Within HSE06, Si2CrMo2N5 (R3m) (remark: not the ground state) is found to have a magnetization M of 0.26 μB per atom. orthorhombic hafnium vanadium oxide (HfVO4) (Pmc2_1) was studied in PBE, where its magnetization M equals 0.17 μB per atom. A sheet of MoZrTaSe6 was studied in HSE06, where its magnetization M equals 0.32 μB per atom. Nb8MnOs6 (Cmm2) was studied in PBE, where its magnetization M equals 0.00 μB per atom. orthorhombic intermetallic FeCoNi2 (Pmma) (+0.8% (001) biaxial strain) was studied in PBE, where its magnetization M equals 1.37 μB per atom. Within PBE+D3(BJ), trigonal hafnium vanadium selenide (Hf3V2Se10) (P-3m1) (-3% (0001) biaxial strain) (remark: doubtful) is found to have a magnetization M of 0.14 μB per atom. L21 FeCo2Si (-1% (001) biaxial strain) was studied in PBEsol, where its magnetization M equals 1.30 μB per atom. Experiment gives unstrained FeCo2Si (Fm-3m) a saturation moment per atom of 1.49 μB. rhombohedral nickelous bromide (R-3m) (+2.4% (0001) biaxial strain) was studied in LDA, where its magnetization M equals 0.67 μB per atom. MnFeNi2 (Pmmm) (+2% biaxial strain in the (001) plane) was studied in PBE, where its magnetization M equals 0.00 μB per atom. rhombohedral intermetallic TiTaCo8Cu2 (R3m) (-2% strain applied along the [0001] axis) was studied in PBE (remark: doubtful), where its magnetization M equals 0.50 μB per atom. Within PBE+U, monoclinic magnesium chromium iron oxide (MgCr3Fe2O8) (Cm) is found to have a magnetization M of 0.43 μB per atom. Within LAK, cubic strontium tin iron oxide (Sr2SnFeO6) (Fm-3m) is found to have a magnetization M of 0.40 μB per atom. Within PBEsol, trigonal copper vanadium sulfide (CuVS2) (P-3m1) (remark: not the ground state) is found to have a magnetization M of 0.48 μB per atom. Within RPBE, tetragonal intermetallic Ru2Co3Au3 (P4mm) is found to have a magnetization M of 0.99 μB per atom. Within HSE06, RbScCuN2 (P-4m2) is found to have a magnetization M of 0.20 μB per atom. tetragonal lithium cobalt(II) phosphate (I-4) was studied in r2SCAN, where its magnetization M equals 0.43 μB per atom. As measured, LiCoPO4 (olivine, orthorhombic, Pnma) has a saturation moment per atom of 0.5143 μB (along b, pulsed-field magnetization).